Calculated properties

When PtSn2 in P21/c is calculated with DFT-r2SCAN, the shortest distance between two atoms is 2.665 Å.

When Mg3SnSTeSe2 in Cm, no. 8 is calculated with DFT-r2SCAN, the volume is 23.2 Å³ per atom.

We ran N12 on Fe3Ge in Fm-3m, no. 225 and found that its density of states within about 0.4 eV of the Fermi level is 0.932 states/eV per atom, its spin polarisation near the Fermi level is -2.57 % and its largest spin moment on one atom is 2.439 μB. When Fe3Ge (Pm-3m) is measured, the ordered moment is 2.2 μB (for Fe, by magnetisation measurements).

When rutile tin dioxide is calculated with vdW-DF-cx, the theoretical band gap is 1.16 eV. In the lab, SnO2 (P42/mnm) shows a band gap of 3.6 eV (tetragonal).

We ran DFT-r2SCAN on Ga3Al5As7Sb in Cm, no. 8 and found that its lattice constant a is 13.45 Å, its lattice constant b is 4.058 Å and its lattice constant c is 14.05 Å.

We ran SevenNet-l3i5 (machine-learned potential) on a (110)-oriented Y3ZnGa2 surface in P4/mmm, no. 123 (5.0 Å thick) and found that its surface energy is 0.81 J/m².

When a (100)-oriented HfRu2Si2 surface in I4/mmm, no. 139 (8.1 Å thick) is calculated with DFT-PBEsol, the density of states within about 0.2 eV of the Fermi level is 0.566 states/eV per atom.

When W replacing Hf (WHf) in HfZr2Ru3 in P4/mmm, no. 123 (on 1 of 4 sublattice sites) is calculated with r²SCAN-L (remark: doubtful: it includes the strain energy of another functional's geometry), the substitution energy is 2.63 eV.

When the (11-20) surface of InAuCuBi in P3m1 (8.7 Å film) is calculated with DFT-HSE06, the work function is 4.38 eV.

When a (110)-oriented CsLiSeO4 surface in F-43m, no. 216 (8.6 Å thick) is calculated with r²SCAN+rVV10, the surface energy is 0.42 J/m².

When SrRuPb2O6 in P21/c, no. 14 is calculated with DFT-PBEsol, the density of states within about 0.4 eV of the Fermi level is 0.373 states/eV per atom, the spin polarisation near the Fermi level is 12.57 %, the shear modulus (Hill average) is 34.05 GPa, the Young's modulus (Hill average) is 91.06 GPa, the largest spin moment on one atom is 0.997 μB and the Poisson's ratio (Hill average) is 0.337.

When As substituting for Se in Pd2SeS3 in P21 (1 in 4) is calculated with rVV10, the substitution energy is -0.05 eV.

We ran DFT-HSE06 on Zn5CdB2P2O14 in P1, no. 1 (remark: doubtful: it includes the strain energy of another functional's geometry) and found that its energy of mixing from Zn3BPO7 and Cd3BPO7 in the Cm structure is 0.942 meV/atom.

When Ba6PdAg5 in Cmmm is calculated with HISS, the theoretical band gap is 0.00 eV.

When a (001)-oriented ScZr8 surface in I4/mmm, no. 139 (6.6 Å thick) is calculated with DFT-PBEsol, the surface energy is 1.55 J/m².

When Se replacing P (SeP) in La8SbP3Te4 in R-3m, no. 166 (on 1 of 6 sublattice sites) is calculated with v2-sregTM, the density of states within about 0.4 eV of the Fermi level is 0.447 states/eV per atom.